Computed values

A (110) slab of Na2LiGaAs2 [Cmce, no. 64] (d_slab = 13.9 Å) was studied in HSE06@PBE, where its ionization energy equals 4.5 eV.
Within DFT-r2SCAN, Sc3Ga5BAl3N12 [P31m] is found to have an electron effective mass m* of 0.28 m_e.
Within rev-vdW-DF2, PbZnS2 [P63mc] is found to have a lattice parameter a of 3.891 Å and a unit-cell edge length c of 14.70 Å.
Ge substituting for Ga (site 1 of 2) in defect chalcopyrite CdGa2Se4 [I-4] (1 in 10) was studied in DFT-HSE06, where its calculated largest E_g near the Fermi energy equals 1.395 eV, its calculated energy of the lowest unoccupied state relative to the highest occupied state equals 0.587 eV, its total spin moment m_s of the cell equals 1 μB and its maximum site-projected spin moment equals 0.137 μB. In the lab, undoped CdGa2Se4 (I-4) shows a band gap of 2.43 eV.